First-principles data

YMgPd4Sn2 [R-3m] | DFT-r2SCAN | cell volume per atom 18.1 A^3/atom
FeIr2 [Cmcm], 193Ir Mössbauer spectroscopy | DFT-r2SCAN | average Mössbauer isomer shift (IS) referenced to iridium metal 0.43 mm/s
C6H6ClNO2S [Cc] | r²SCAN+rVV10 | cell volume per atom 11.0 A^3/atom [experiment: volume = 11.77 Å³/atom (299 K, diffraction)]
ordered Mg0.5Hg0.5S [Cm] | DFT-r2SCAN | theoretical smallest valence-to-conduction band separation at the same k-point 2.01 eV | theoretical electronic band gap Eg with SOC included 1.96 eV
MgRu3B4 [Cmcm] | DFT-r2SCAN | K0 255 GPa
NiPdPt2 [R-3m] | DFT-r2SCAN | 3d-projected local density of states at the Fermi level per eV per nickel atom 0.31 | 4d-projected local density of states at the Fermi level per eV per palladium atom 0.63 | 5d-projected local density of states at the Fermi level per eV per platinum atom 0.55
PrTl [Pm-3m] | DFT-r2SCAN | NN Pr–Tl separation 3.39 Å
RbIn2AcI6 [R3] | r²SCAN+rVV10 | cell volume per atom 49.0 A^3/atom
PbSnTe2 [R3m] | r²SCAN+rVV10 | electron effective mass mn* (density of states) 0.86 m_0 | conduction band effective density of states Nc at room temperature 2e+19 per cm³ | energy difference between the first and second conduction bands 1.83 eV | effective hole mass 0.34 m_0 | effective hole mass for density of states calculations 1.8 m_0 | effective density of states in the valence band at room temperature 6e+19 per cm³ [experiment: Pb0.50Sn0.50Te (alloy, NaCl type, Fm-3m): hole mass = 0.385 m_e (4.5e+20 carriers per cm³, 77 K, susceptibility mass, p-type, Drude fit, infrared reflectivity)]
Cd4Al6O12S [I-43m] | DFT-r2SCAN | bulk-to-shear modulus ratio 3.13 | longitudinal wave velocity 6.21 km/s | shear-wave speed cs 2.94 km/s | mean sound velocity vm 3.31 km/s | Debye temperature (ΘD) 399 K | κL,min 1.1 W m-1 K-1
ordered Ge0.5Si0.5O2 [P3121] | DFT-r2SCAN | 2p-projected electron count per O site in the occupied bands 5.1 | normalized first moment of the occupied O 2p projected density of states about the VBM -2.27 eV
Ba4SrSb3O12 [Im-3m] | DFT-r2SCAN | reflectivity (450 nm) 12 % | reflectivity (550 nm) 10 % | reflectivity (633 nm) 9 % | reflectivity (650 nm) 8 %